[PBEsol] hexagonal Nb3Se4 (P6_3/m): mean atomic volume = 21 A^3/atom; vs expt.: volume 21.48 Å³/atom (diffraction)